Simulation summary

When NaNbO3 (Amm2) is calculated with AM05 (remark: doubtful: it includes the strain energy of another functional's geometry), the ΔH_f is -2.46 eV per atom. Experimentally, NaNbO3 (rhombic, Pbcm) has a formation enthalpy of -1325 kJ/mol (298 K).
We ran PBE on MgCNi3 (Pm-3m) and found that its ΔH_f is -0.17 eV per atom.
We ran PET-OMat-S (machine-learned potential) on GdHgPb (P63/mmc) and found that its ΔH_f is -0.34 eV per atom.
We ran PBEsol on ScNbGa2 (Pmm2) and found that its ΔH_f is -0.27 eV per atom.
When Na2LiScF6 (Fm-3m) is calculated with PBEsol, the ΔH_f is -3.24 eV per atom.
We ran PBE on Sr4Bi3 (I-43d) and found that its ΔH_f is -0.90 eV per atom.
We ran PBE+D3 on Te4Se5 (P1) (P1 atomic arrangement with 22% mixed pairs) (remark: doubtful: it includes the strain energy of another functional's geometry) and found that its ΔH_f is 0.04 eV per atom.
When rock-salt ZrS is calculated with r²SCAN, the ΔH_f is -1.59 eV per atom.
When AlNbCo6 (P4/mmm) is calculated with SevenNet-l3i5 (machine-learned potential), the ΔH_f is -0.26 eV per atom.
When Sr4SbNbS8 (C2/m) is calculated with vdW-DF-C09 (remark: doubtful: it includes the strain energy of another functional's geometry), the ΔH_f is -1.71 eV per atom.
We ran PBE on a sheet of InI3 and found that its ΔH_f is -0.64 eV per atom.
We ran PBE on TiWAl2Co2 (Imm2) and found that its ΔH_f is -0.31 eV per atom.
When Ru3Ir2Co (C2/m) is calculated with PET-OMat-S (machine-learned potential), the ΔH_f is 0.06 eV per atom.
When L21 ScAg2In is calculated with WC, the ΔH_f is -0.37 eV per atom.
When Sn2Si5 (R3m) is calculated with PET-OMAD-S (machine-learned potential), the ΔH_f is 0.14 eV per atom.
When Cs2CuPBr6 (P4/mmm) is calculated with WC (remark: doubtful: it includes the strain energy of another functional's geometry), the ΔH_f is -1.13 eV per atom.
We ran SevenNet-l3i5 (machine-learned potential) on MnFe2Pd4Pt5 (Pmm2) and found that its ΔH_f is -0.20 eV per atom.
When L12 Pt3Sn (Pm-3m) is calculated with PBEsol, the ΔH_f is -0.40 eV per atom. Experimentally, it has a formation enthalpy of -200.8 kJ/mol (298 K, direct calorimetry).
When Ta2V2TiC5 (I4/mmm) is calculated with SevenNet-l3i5 (machine-learned potential), the ΔH_f is -0.59 eV per atom.
When Cu2ScAlO4 (P2/m) is calculated with MACE-MPA-0 (machine-learned potential), the ΔH_f is -2.31 eV per atom.
When rock-salt CsCl (Fm-3m) is calculated with PBE+D3 (remark: doubtful), the ΔH_f is -2.33 eV per atom. When CsCl (α, cubic) is measured, the formation enthalpy is -443 kJ/mol.
We ran PBE on LaAl3C3 (P63/mmc) (remark: doubtful: it includes the strain energy of another functional's geometry) and found that its ΔH_f is -0.13 eV per atom.
We ran PET-OMAD-S (machine-learned potential) on MoWGe2 (P21) and found that its ΔH_f is -0.09 eV per atom.
We ran PBE on HfZrO4 (I41/a) and found that its ΔH_f is -3.41 eV per atom.